PBEsol run on SrNiSi (space group No. 129), neutral Ni(i), 24-atom supercell finished: near-Fermi-level density of states (DOS, window half-width ≈ 0.4 eV) = 0.641 states/eV per atom
WC run on wurtzite GaP, Br(P), 1/18 substitution finished: calculated maximum gap around the Fermi energy = 0.989 eV, calculated E_gap (HOMO-LUMO) = 0.000 eV [experimental value: GaP (P63mc): band gap 2.19 eV (nanostructure, film, 10 K, photoluminescence excitation)]
PBEsol run on BaLaPd2Sb2 (space group No. 164), Pb(Sb), 1/8 substitution finished: near-Fermi-level density of states (DOS, window half-width ≈ 0.4 eV) = 0.454 states/eV per atom
HSE06 run on LaTiGe (100) surface (space group No. 129), d_slab = 8.2 Å finished: calculated electronic band gap = 0.00 eV
r²SCAN run on BaLa4 (space group No. 139), neutral Ba(i), 25-atom supercell finished: largest displacement of a host atom = 0.555 Å
r²SCAN run on zircon LuVO4, Ag(Lu), 1/6 substitution finished: total spin moment ms of the cell = 2 μB, max. atomic spin moment ms = 0.610 μB
PBEsol run on MgLaSn2 (space group No. 121), Y(La) (12-fold site), 1/8 substitution finished: near-Fermi-level density of states (DOS, window half-width ≈ 0.4 eV) = 0.325 states/eV per atom
LDA run on Hf2RuRh (space group P4/mmm) finished: near-Fermi-level density of states (DOS, window half-width ≈ 0.2 eV) = 0.708 states/eV per atom, mean carrier speed at the Fermi energy = 4.083 10⁵ m/s